{"formula": "monoclinic palladium platinum silver oxide (PdPtAg₂O₄)", "sg": "P2/m", "xc": "DFT-PBEsol", "cell volume per atom [Å³ per atom]": 13.1}
{"formula": "tetragonal intermetallic IrCu₃", "sg": "P4/nmm", "xc": "DFT-r2SCAN", "cell volume per atom [Å³ per atom]": 12.3}
{"formula": "tetragonal intermetallic MgTa₄Rh₅", "sg": "P4/mmm", "xc": "DFT-PBEsol", "cell volume per atom [Å³ per atom]": 15.3}
{"formula": "triclinic SnGe₂SiC₂", "sg": "P1", "xc": "DFT-r2SCAN", "cell volume per atom [Å³ per atom]": 16.2}
{"formula": "monoclinic strontium gallium niobium oxide (SrGaNbO₅)", "sg": "C2/c", "xc": "DFT-PBEsol", "cell volume per atom [Å³ per atom]": 13.6}
{"formula": "rhombohedral BiSbTe₃", "sg": "R3m", "xc": "rev-vdW-DF2", "cell volume per atom [Å³ per atom]": 33.7}
{"formula": "orthorhombic hafnium titanium oxide (HfTi₂O)", "sg": "Cmmm", "xc": "r2SCAN+D3(BJ)", "cell volume per atom [Å³ per atom]": 14.3}
{"formula": "trigonal lanthanum aluminum carbide (LaAl₂C₂)", "sg": "P3̄m1", "xc": "DFT-r2SCAN", "cell volume per atom [Å³ per atom]": 14.0}
{"formula": "orthorhombic intermetallic CoCu₂Pd₆", "sg": "Immm", "xc": "EAM (force field)", "cell volume per atom [Å³ per atom]": 13.8}
{"formula": "frankdicksonite (BaF₂)", "experimental value": "volume = 19.86 Å³/atom (diffraction)", "xc": "DFT-r2SCAN", "cell volume per atom [Å³ per atom]": 19.8}
{"formula": "orthorhombic Ba₅Se₄Te", "sg": "Immm", "xc": "DFT-r2SCAN", "cell volume per atom [Å³ per atom]": 38.1}
{"formula": "triclinic Bi₂IBr₅", "sg": "P1", "xc": "PET-OMAD-S+D3(BJ) (machine-learned potential)", "cell volume per atom [Å³ per atom]": 33.1}
{"formula": "orthorhombic intermetallic Y₂Ni₂Ga", "sg": "Immm", "xc": "PET-OMat-S (machine-learned potential)", "cell volume per atom [Å³ per atom]": 18.6}
{"formula": "rhombohedral Ba₂Pt₆GeAs", "sg": "R3̄m", "xc": "DFT-r2SCAN", "cell volume per atom [Å³ per atom]": 21.7}
{"formula": "cubic cesium vanadium chloride (CsVCl₆)", "sg": "F4̄3m", "xc": "SevenNet-l3i5 (machine-learned potential)", "cell volume per atom [Å³ per atom]": 35.9}
{"formula": "Ga2SbP", "sg": "Pmc21", "xc": "DFT-r2SCAN", "cell volume per atom [Å³ per atom]": 24.2}